First-principles data

r2SCAN+U predicts that Ca8Zn3CoSi8O28 (space group P-4) has a mean atomic volume of 12.7 Å^3/atom.

r2SCAN gives YRh2PtB (space group P4/mmm) a mean atomic volume of 14.9 Å^3/atom.

r2SCAN predicts that Cr2FeC (space group Pnma) has a mean atomic volume of 10.1 Å^3/atom.

r2SCAN gives Ba8GaGe2 (space group C2/m) a mean atomic volume of 43.0 Å^3/atom.

r2SCAN predicts that BaAl11 (space group I41/amd) has a mean atomic volume of 18.9 Å^3/atom.

r2SCAN+rVV10 predicts that Na2PaCl6 (space group P4_2/mnm) has a mean atomic volume of 28.1 Å^3/atom.

r2SCAN gives SrCaHgPb (space group F-43m) a mean atomic volume of 30.9 Å^3/atom.

r2SCAN+U predicts that BaCrF7 (space group P21/c) has a mean atomic volume of 14.2 Å^3/atom.

r2SCAN+rVV10 gives K3Sm2AcTe6 (space group C2/m) a mean atomic volume of 37.6 Å^3/atom.

r2SCAN predicts that CaNiSn (space group Pnma) has a mean atomic volume of 20.8 Å^3/atom.

r2SCAN predicts that SrAuScSe3 (space group C2/m) has a mean atomic volume of 24.4 Å^3/atom.

r2SCAN gives SiO2 (space group C2/m) a mean atomic volume of 18.4 Å^3/atom. Experimentally, SiO2 (P3221) has a volume of 12.54 Å³/atom (diffraction).

r2SCAN predicts that HfZrCo2Ir2Zn2 (space group P-4m2) has a mean atomic volume of 14.8 Å^3/atom.

r2SCAN gives Cs3ZnF6 (space group C2/m) a mean atomic volume of 20.6 Å^3/atom.

r2SCAN predicts that NaCuZrSe2S (space group Cmcm) has a mean atomic volume of 21.1 Å^3/atom.

r2SCAN predicts that YScMo2 (space group P4mm) has a mean atomic volume of 21.2 Å^3/atom.